{"compound": "Zr4FePt", "space_group": "I422", "method": "r²SCAN", "enthalpy of formation [eV atom⁻¹]": -0.41}
{"compound": "Cu2ZnSiTeSe3", "space_group": "Cm", "method": "r²SCAN", "mass per unit volume [g/cm³]": 5.42, "formation energy with respect to competing phases [meV atom⁻¹]": 30, "cohesive energy of the solid [eV atom⁻¹]": 3.38}
{"compound": "Ba5O4(310) slab", "space_group": "I4/m", "method": "r²SCAN", "surface energy per unit area [J/m²]": 0.32}
{"compound": "wurtz-stannite Ag2CdSiS4", "system": "Mg interstitial defect (Mg_i)", "method": "r2SCAN, against HSE06's band edges", "donor ionization energy ΔED from the conduction band edge [eV]": 0.44, "deepest defect level measured from the nearest band edge [eV]": 0.47}
{"compound": "ScGa3S6", "space_group": "R3", "method": "r²SCAN", "bulk modulus B [GPa]": 89}
{"compound": "CaAl2Ge2(001) slab", "space_group": "I4/mmm", "method": "r²SCAN", "surface energy per unit area [J/m²]": 0.41}
{"compound": "Pd8Au3(112) slab", "space_group": "C2/m", "method": "r²SCAN", "surface energy per unit area [J/m²]": 1.37}
{"compound": "NbGe", "space_group": "P213", "method": "r²SCAN", "bulk modulus B [GPa]": 170}
{"compound": "Li2V2Si5O13", "space_group": "P-1", "method": "r²SCAN", "maximum magnetic moment on an individual atom [Bohr magnetons]": 2.29, "saturation magnetization [T]": 0.00, "energy by which FM order is favored over the best competing order [meV per magnetic atom]": -24}
{"compound": "Zr3CP", "space_group": "Cmcm", "method": "r²SCAN", "surface energy of the most stable facet and termination [J/m²]": 1.77, "work function of the most stable termination of the lowest-energy surface [eV]": 3.60}
{"compound": "platinum cobaltate", "space_group": "R-3m", "method": "r2SCAN+rVV10", "mass per unit volume [g/cm³]": 11.72, "formation energy with respect to competing phases [meV atom⁻¹]": -124, "cohesive energy of the solid [eV atom⁻¹]": 5.32, "density of states at the Fermi level [per eV per atom]": 0.10}
{"compound": "PaSbO5", "space_group": "Cmce", "method": "r²SCAN", "self-trapping energy EST of a hole [eV]": 0.79, "position of the hole polaron level relative to the valence band edge [eV]": 1.90}
{"compound": "Fe5B2", "space_group": "Cmmm", "system": "interstitial Co", "method": "r²SCAN", "remark": "with one B atom pushed out of its site, with the framework broken", "interstitial cobalt binding energy [eV]": -3.83}
{"compound": "BaWO4", "space_group": "P21/c", "method": "r2SCAN+rVV10", "crystal elongation from the Wulff construction": 1.09, "particle flatness (Wulff model)": 1.21, "relative area of the most exposed facet family in the Wulff construction [%]": 24, "area-weighted mean surface energy from the Wulff construction [J/m²]": 0.74, "formation energy of a 5 nm nanoparticle [eV atom⁻¹]": -2.800, "sphericity (Wulff construction)": 0.912}
{"compound": "Ca3CuNi4(SO4)8", "space_group": "P-1", "method": "r2SCAN+U", "remark": "the magnetic order is undecided", "magnetization M [Bohr magnetons per atom]": 0.00}
{"compound": "Cd7Zn8SnSe8S8", "space_group": "P1", "method": "r²SCAN", "V/N [A^3/atom]": 24.2}
{"compound": "BaTe2O6", "space_group": "Cmcm", "method": "an optimally tuned hybrid with spin-orbit coupling", "computed band gap Eg [eV]": 4.06}
{"compound": "SrLaCuS3", "space_group": "Cmcm", "method": "r²SCAN", "hydrogenic donor binding energy [meV]": 78.7, "hydrogenic donor radius [Å]": 6.8, "static dielectric constant for point-charge screening": 13.8}
{"compound": "Nb5Se4", "space_group": "I4/m", "method": "r²SCAN", "computed band gap Eg [eV]": 0.00, "experiment": "band gap = 0 eV (a metal, no gap)"}
{"compound": "MgCu2Ge2", "space_group": "I4/mmm", "system": "(116) surface", "method": "r²SCAN", "surface energy per unit area [J/m²]": 0.78}
{"compound": "Sr3Pt2Cu", "space_group": "Pnma", "method": "r²SCAN", "shear elastic modulus [GPa]": 22, "E [GPa]": 57}
{"compound": "Sr2BeO3", "space_group": "C2/c", "method": "HSE", "computed min. direct gap [eV]": 5.26}
{"compound": "HfVB4", "space_group": "P6/mmm", "method": "GGA-PBEsol", "bulk modulus B [GPa]": 277}
{"compound": "Mg2HfIr3(100) slab", "space_group": "Cmmm", "method": "r²SCAN", "work function Φ [eV]": 4.50}
{"compound": "VRe2O9", "space_group": "Cmc21", "method": "r2SCAN+rVV10", "bulk modulus B [GPa]": 37}
{"compound": "Ca2GdO3", "space_group": "P-3m1", "system": "S interstitial defect (S_i)", "method": "r²SCAN", "ΔM_tot of the cell on adding one S atom [Bohr magnetons]": 0.27}
{"compound": "EuOBr", "space_group": "P4/nmm", "method": "r²SCAN", "sliding energy barrier [meV Å⁻²]": 3.56, "energy barrier for interlayer sliding at the more resistant gap if two exist [meV Å⁻²]": 3.56}
{"compound": "AgInTe2", "space_group": "I-42d", "method": "r²SCAN", "shear elastic modulus [GPa]": 14, "E [GPa]": 38}
{"compound": "LaZn3In", "space_group": "Cmme", "method": "r2SCAN+rVV10", "bulk modulus B [GPa]": 76}
{"compound": "Li7O2BrCl2", "space_group": "I4/mmm", "method": "an optimally tuned hybrid with spin-orbit coupling", "computed band gap Eg [eV]": 7.68}
{"compound": "Ni8Pd3As4", "space_group": "Fm-3m", "system": "interstitial Zn", "method": "r²SCAN", "insertion voltage for a single Zn atom [V]": -1.07, "relaxation volume of one Zn interstitial [Å3]": 14.7, "ΔM_tot of the cell on adding one Zn atom [Bohr magnetons]": 0.00}
{"compound": "ScTi7Ta8C16", "space_group": "P-1", "method": "r²SCAN", "V/N [A^3/atom]": 10.8}